Calculated properties

crystal, space group, method, formation energy [eV/atom], measured
KTP-type rubidium titanyl phosphate, -, r2SCAN, -2.8, -
LaVI₅O₁₆, P2₁/c, B3LYP, -0.9, -
ZrTe₃O₈, Ia3̄, BLYP, -1.6, -
alpha-bismuth triborate, -, r2SCAN0, -2.3, -
TaMn₂, P6₃/mmc, "r2SCAN, corrected for spin-orbit coupling", -0.1, "formation enthalpy -43 kJ/mol (give or take 0.026, by direct synthesis calorimetry)"
Ni₂HfGa, Fm3̄m, vdW-DF-cx, -0.6, -
beta-Ga2O3, C2/m, "PET-OMATPES (a learned potential that was trained on r2SCAN), at its own relaxed structure and not DFT's", -2.1, formation enthalpy -1100 kJ/mol (298 K)
indium arsenide, -, vdW-DF3-opt2, -0.2, formation enthalpy -58.6 kJ/mol (298 K)